Simulation summary

hexagonal MnS (space group #194)
functional: SevenNet-0 (machine-learned potential)
remark: not the ground state; without LO-TO splitting
top optical phonon: 227 cm⁻¹
experiment: MnS (rock salt, Fm-3m): highest zone-centre phonon = 185 cm⁻¹ (infrared reflectance)

orthorhombic In2AlN2Sb (space group #44)
functional: GGA-PBEsol
remark: without LO-TO splitting
top optical phonon: 671 cm⁻¹

rhombohedral BiGaO3 (space group #167), using the InGaO3 cell parameters
functional: GGA-PBE
remark: without LO-TO splitting
top optical phonon: 738 cm⁻¹

cubic CuCoAl2 (space group #225)
functional: PET-OMat-S (machine-learned potential)
remark: without LO-TO splitting
top optical phonon: 313 cm⁻¹

trigonal InAl2BP4 (space group #156)
functional: r²SCAN
remark: without LO-TO splitting
top optical phonon: 695 cm⁻¹

trigonal BiGaN2 (space group #156)
functional: GGA-PBE
remark: without LO-TO splitting
top optical phonon: 534 cm⁻¹

GeSi3 (space group P2/m)
functional: r²SCAN
remark: without LO-TO splitting
top optical phonon: 503 cm⁻¹
experiment: Si0.75Ge0.25 (diamond-type random alloy, Fd-3m): highest zone-centre phonon = 502 cm⁻¹ (film, 300 K, Raman scattering)

orthorhombic Mg2HgO3 (space group #71)
functional: SevenNet-l3i5 (machine-learned potential)
remark: without LO-TO splitting
top optical phonon: 485 cm⁻¹